Simulation summary

At the HSE06 level, Ag3ZnFe3F14 (R-3m) shows a calculated E_gap of 1.32 eV.
According to r2SCAN, Ni₄MoP (Pnma, orthorhombic) has a calculated E_gap of 0.00 eV.
According to r2SCAN+rVV10, CrZn₂S₄ (R3m, rhombohedral) has a calculated E_gap of 0.00 eV.
At the r2SCAN+rVV10 level, Zn2PdIrS5 (P1) shows a calculated E_gap of 0.00 eV.
At the r2SCAN+rVV10 level, Rb10MnGa3Al6O20(OH)4 (P1) shows a calculated E_gap of 0.57 eV.
At the HSE06 level, CuCs₅Ge₂S₈ (Immm, orthorhombic) shows a calculated E_gap of 1.39 eV.
According to GW (G0W0 from HSE06), tellurium(VI) oxide (Fd3̄m, cubic) has a calculated E_gap of 3.50 eV. As measured, TeO3 (VF3-type rhombohedral (phase I, beta-TeO3), R-3c) has a band gap of 3.25 eV (powder).
According to r2SCAN, GaCoMn₂Sc₂ (C2/m, monoclinic) has a calculated E_gap of 0.00 eV.
According to HSE06, CdNa₄O₃ (P2₁/c, monoclinic) has a calculated E_gap of 2.61 eV.
At the HSE06 level, LiSiB₆ (Cmce, orthorhombic) shows a calculated E_gap of 2.37 eV.
According to r2SCAN+rVV10, RhAl₂Se₅ (Cmcm, orthorhombic) has a calculated E_gap of 0.00 eV.
At the PBEsol level, MoCsO₃F (P4̄2₁m, tetragonal) shows a calculated E_gap of 1.60 eV.
At the DD-r2SCANH level, ScF3 (P6/mmm) shows a calculated E_gap of 13.34 eV.
At the DD-r2SCANH with spin-orbit coupling level, UPaLiO₆ (C2/m, monoclinic) shows a calculated E_gap of 3.79 eV.
According to HSE06, magnesium metasilicate (C2/c, monoclinic) has a calculated E_gap of 6.11 eV. When MgSiO3 (enstatite, Pbca) is measured, the band gap is 8.8 eV (300 K, normal-incidence specular reflectance).
At the r2SCAN+rVV10 level, CuMoAsS (R3m, rhombohedral) shows a calculated E_gap of 0.50 eV.
At the r2SCAN level, silicon(IV) iodide (Pbcn, orthorhombic) shows a calculated E_gap of 3.00 eV.
At the r2SCAN level, Hf5Fe2Cu (P4/mmm) shows a calculated E_gap of 0.00 eV.
At the G0W0 with spin-orbit coupling level, beta-indium(II) selenide shows a calculated E_gap of 1.45 eV. Experiment gives it a band gap of 1.34 eV (single crystal, 17 K, optical absorption edge).
According to r2SCAN, Rh₈YLuB₈ (P4̄m2, tetragonal) has a calculated E_gap of 0.00 eV.
According to r2SCAN, Sc₂CaSi₂ (P2/c, monoclinic) has a calculated E_gap of 0.00 eV.
According to HSE06, ordered Hg₀.₂Zn₀.₈Se (P2₁, monoclinic) has a calculated E_gap of 1.87 eV.
At the HSE06 level, Sn₃In₄O₁₂ (R3, rhombohedral) shows a calculated E_gap of 2.56 eV. In experiments on Sn3In4O12 (phase not stated), the optical gap is 3.5 eV (film, 1e+21 carriers per cm³, 298 K, rough value, sputtered at room temperature, degenerate n-type, optical transmission).
At the HSE06 level, V3O4 (I41/amd) shows a calculated E_gap of 1.44 eV.